DFT results

ZrPtS2Se2, two-dimensional crystal, +0.75% in-plane uniaxial strain perpendicular to the shortest lattice vector / PET-OMat-S+D3(BJ) (machine-learned potential) / energy relative to the unstrained cell: 0.237 meV/atom / uniaxial stress, positive in tension: 0.322 N/m
intermetallic Mn2PtZn (P4mm, no. 99) / MACE-MPA-0 (machine-learned potential) (remark: not the ground state; doubtful: it relaxed to a cell whose proportions differ from the given one's by over 8%; without LO-TO splitting) / top optical phonon: 209 cm-1
C, two-dimensional crystal / RPBE (remark: without LO-TO splitting) / top optical phonon: 1567 cm-1
TiWMo2S8 (titanium tungsten molybdenum sulfide) (P3m1, no. 156) / PBE+D3(BJ) / energy of formation: -1.05 eV/atom
ordered Hf0.5Ti0.5VO4 (Pm, no. 6) / PBE (remark: doubtful: it includes the strain energy of another functional's geometry) / energy of formation: -2.74 eV/atom
intermetallic TaRuIrCo (Pmmm, no. 47), +1.6% [100] uniaxial strain / r2SCAN / density of states within about 0.2 eV of the Fermi level: 0.781 states/eV per atom / mean Fermi velocity: 4.120 10⁵ m/s / energy relative to the unstrained cell: 2.483 meV/atom / uniaxial stress, positive in tension: 3.818 GPa
ordered Zr0.5Ti0.5N (P2/m, no. 10) / r2SCAN / density of states within about 0.4 eV of the Fermi level: 0.379 states/eV per atom
Os2GaP (osmium gallium phosphide) (P2_1, no. 4) / r2SCAN (remark: doubtful) / hole mass (harmonic mean over directions): 0.681 m_e
InS (indium sulfide), two-dimensional crystal, biaxial in-plane strain ε = -0.5% / LDA / hole mass (harmonic mean over directions): 0.555 m_e / energy relative to the unstrained cell: 0.392 meV/atom / mean in-plane stress, positive in tension: -0.203 N/m
SnSi5C6 (R3) / PBE / mean electron mass: 0.39 m_e
InGaZnO4 (indium gallium zinc oxide) (R3m, no. 160), -1% [11-20] uniaxial strain / PBE+D3(BJ) / mean electron mass: 0.20 m_e; vs measured: unstrained InGaZnO4 (amorphous): electron mass 0.34 m_e
ordered AgIn0.5Ga0.5S2 (I-4, no. 82), -2.4% [001] uniaxial strain / HSE06 / calculated smallest direct gap: 1.295 eV
Th2N2S (I4/mmm) / mBJ (remark: doubtful) / hole mass (harmonic mean over directions): 1.004 m_e
LiMnO2 (lithium manganese oxide) (P-1, no. 2) / PBE / largest spin moment on one atom: 3.868 μB; vs measured: LiMnO2 (Pmmn): ordered moment 3.69 μB (for Mn, at 11 K, by neutron diffraction, on a powder)
Ta2Nb2TiMoN6 (P-6) / r2SCAN / energy of formation: -1.30 eV/atom
Zn2PCl (P-4m2, no. 115) / SevenNet-0 (machine-learned potential) / volume: 24.9 Å³/atom
Ag2PbSnS4 (C2/m), +0.8% uniaxial strain along [100] / PBEsol / density of states within about 0.2 eV of the Fermi level: 0.216 states/eV per atom / energy relative to the unstrained cell: 0.224 meV/atom / uniaxial stress, positive in tension: 0.477 GPa
WZ InP / AM05 / shear modulus (Hill average): 32.17 GPa / Young's modulus (Hill average): 82.62 GPa / elastic constant C11: 110.3 GPa / elastic constant C12: 45.74 GPa / elastic constant C13: 33.92 GPa; vs measured: InP (F-43m): Young's modulus 89 GPa; InP (zincblende, F-43m): shear modulus 36.5 GPa (isotropic polycrystal average)
Pt3Cd3Sn2 (Pm) / MACE-MPA-0 (machine-learned potential) (remark: doubtful: it relaxed to a cell whose proportions differ from the given one's by over 8%) / shear modulus (Hill average): 16.75 GPa / Young's modulus (Hill average): 46.69 GPa / Poisson's ratio (Hill average): 0.393 / longitudinal speed of sound in a polycrystal: 2.848 km/s / transverse speed of sound in a polycrystal: 1.194 km/s / elastic Debye temperature: 146.9 K
ordered Sn0.25Ge0.75S0.25Se0.75 (Pm, no. 6), uniaxial [010] strain of +3.6%, laterally clamped / rev-vdW-DF2 / calculated band gap: 0.79 eV
Cs2LiInI6 (cesium lithium indium iodide) (P4/mmm, no. 123) / PBEsol / volume: 41.0 Å³/atom
K2AuF5 (Cmcm) / PBE+D3(BJ) (remark: without LO-TO splitting) / top optical phonon: 563 cm-1
Ca5ZnO6 (P-6m2), +1.5% biaxial strain in the (0001) plane / r2SCAN / hole mass (harmonic mean over directions): 3.319 m_e / energy relative to the unstrained cell: 3.591 meV/atom / mean in-plane stress, positive in tension: 2.578 GPa
Na2Mn2CS (P4mm, no. 99) / PBEsol / net moment: 0.34 μB/atom